| Formula | Space group | Case | Theory | Average volume per atom [Å3/atom] | measured |
|---|---|---|---|---|---|
| Co₃Mn₂S₂ | No. 166 | (0001) biaxial strain, ε = -4.5% | DFT (PBEsol) | 11.8 | - |
| CsO₃Cl | No. 11 | - | MACE-MPA-0 (machine-learned potential) | 24.0 | CsO3Cl (R3m): volume = 19.67 Å³/atom (298 K, diffraction) |
| Hf₃Cu₄Ge₂ | No. 189 | uniaxial strain ε = +1.2% along [112̄0] | PET-OMat-S (machine-learned potential) | 15.7 | - |
| B2 FeCo | - | - | PET-OMat-S (machine-learned potential) | 11.5 | volume = 11.66 Å³/atom (diffraction) |
| In2AlGaMg2O8 | Pm | +1% uniaxial strain along [001] | DFT (PBE) | 11.8 | - |
| ordered Ga₀.₂Al₀.₈P | No. 119 | - | PW91 | 20.9 | - |
| BaTiO₃ | No. 87 | (001) biaxial strain, ε = -2% | PET-OMat-S (machine-learned potential) | 15.5 | unstrained BaTiO3 (R3m): volume = 12.85 Å³/atom (diffraction) |
| antiperovskite La₃AlC | - | (001) biaxial strain, ε = +3% | DFT (PBE) | 29.4 | - |
| CuInO₃ | No. 160 | uniaxial strain ε = -1.6% along [0001] | SevenNet-l3i5 (machine-learned potential) | 11.7 | - |
| rock-salt InAs | - | - | PET-MAD-S 1.6 (machine-learned potential) | 23.0 | InAs (F-43m): volume = 27.79 Å³/atom (diffraction) |
| PtPd3Ni2Si3 | Amm2 | +3% uniaxial strain along [100] | PET-OMat-S (machine-learned potential) | 13.5 | - |
| Ta2Nb2VMoN6 | P-6 | - | DFT-LDA | 10.6 | - |